Simulation summary

Task: estimate the rev-vdW-DF2 result for BeHfF6 (#148).
Answer: cell volume per atom 12.1 Å³ per atom

Q: What does r2SCAN+rVV10 give for AsSeI (#33)?
A: The cell volume per atom is 30.0 Å³ per atom.
When AsSeI (P21/c) is measured, the volume is 30.09 Å³/atom (diffraction).

Task: estimate the rev-vdW-DF2 result for SrZnN (P4/nmm).
Answer: cell volume per atom 18.5 Å³ per atom

Task: estimate the r2SCAN+rVV10 result for Ba2LaN2Cl (#8) (NSP calculation).
Answer: cell volume per atom 23.8 Å³ per atom

Task: estimate the r2SCAN+rVV10 result for CsTl3(TeO3)2 (#4).
Answer: cell volume per atom 21.7 Å³ per atom

Q: What does r2SCAN+rVV10 give for LuRhSn (#189)?
A: The cell volume per atom is 19.8 Å³ per atom.

Q: What does DFT (r2SCAN) give for SrRe2O8 (#14)?
A: The cell volume per atom is 18.3 Å³ per atom.

Task: estimate the DFT (r2SCAN) result for Cd3Si8C8 (#164).
Answer: cell volume per atom 12.2 Å³ per atom

Task: estimate the r2SCAN+rVV10 result for KH4ClF4 (#125).
Answer: cell volume per atom 14.5 Å³ per atom

Q: What does DFT (r2SCAN) give for CaMg2GaN3 (R3m)?
A: The cell volume per atom is 12.6 Å³ per atom.

Task: estimate the DFT (r2SCAN) result for RePt2 (P63/mmc).
Answer: cell volume per atom 15.1 Å³ per atom

Q: What does r2SCAN+rVV10 give for RbSrAu2Sb2 (#164)?
A: The cell volume per atom is 30.9 Å³ per atom.

Task: estimate the DFT (PBEsol) result for CuTiS2 (#160).
Answer: cell volume per atom 15.8 Å³ per atom

Task: estimate the DFT (r2SCAN) result for LiIrB (#70).
Answer: cell volume per atom 12.1 Å³ per atom
Experiment gives LiIrB (Fddd) a volume of 12.21 Å³/atom (diffraction).

Task: estimate the DFT (r2SCAN) result for hexagonal Li3P.
Answer: cell volume per atom 14.6 Å³ per atom
In the lab, Li3P (P63/mmc) shows a volume of 14.63 Å³/atom (167 K, diffraction).

Task: estimate the r2SCAN+rVV10 result for RbAgCd3Te4 (#8).
Answer: cell volume per atom 34.5 Å³ per atom

Q: What does r2SCAN+rVV10 give for Zn(BrO3)2 (#143)?
A: The cell volume per atom is 13.7 Å³ per atom.

Task: estimate the optB86b-vdW result for CuAuCl4 (C2/c).
Answer: cell volume per atom 24.2 Å³ per atom

Task: estimate the optB86b-vdW result for Zn5Te4I2 (P-4m2).
Answer: cell volume per atom 30.9 Å³ per atom

Task: estimate the DFT (r2SCAN) result for Mg4HfAl3B4 (#156).
Answer: cell volume per atom 14.7 Å³ per atom

Task: estimate the DFT (r2SCAN) result for CdCN2 (#119).
Answer: cell volume per atom 16.7 Å³ per atom
As measured, CdCN2 (R-3m) has a volume of 13.10 Å³/atom (diffraction).

Q: What does DFT (r2SCAN) give for Ca2ZnP2 (#59)?
A: The cell volume per atom is 21.9 Å³ per atom.

Task: estimate the r2SCAN+rVV10 result for RbBaInI4 (#9).
Answer: cell volume per atom 41.6 Å³ per atom

Q: What does DFT (r2SCAN) give for ZrAlGe (#139)?
A: The cell volume per atom is 17.9 Å³ per atom.

Q: What does DFT (PBEsol) give for BaCaTl (#107)?
A: The cell volume per atom is 37.6 Å³ per atom.

Task: estimate the DFT (r2SCAN) result for ThAuSb (#129).
Answer: cell volume per atom 27.5 Å³ per atom

Task: estimate the r2SCAN+rVV10 result for Ba4O3Cl2 (#189).
Answer: cell volume per atom 23.5 Å³ per atom

Task: estimate the DFT (PBEsol) result for ordered BaHf0.5Ti0.5O3 (#225).
Answer: cell volume per atom 13.4 Å³ per atom

Q: What does DFT (r2SCAN) give for LiMoN2 (P63/mmc)?
A: The cell volume per atom is 9.5 Å³ per atom.

Task: estimate the DFT (r2SCAN) result for Sc4Au3In (Im-3m).
Answer: cell volume per atom 20.1 Å³ per atom

Q: What does r2SCAN+rVV10 give for Rb2Ti2O5 (#12)?
A: The cell volume per atom is 16.3 Å³ per atom.

Task: estimate the r2SCAN+rVV10 result for BaBiPo3 (#11) (NSP calculation).
Answer: cell volume per atom 38.7 Å³ per atom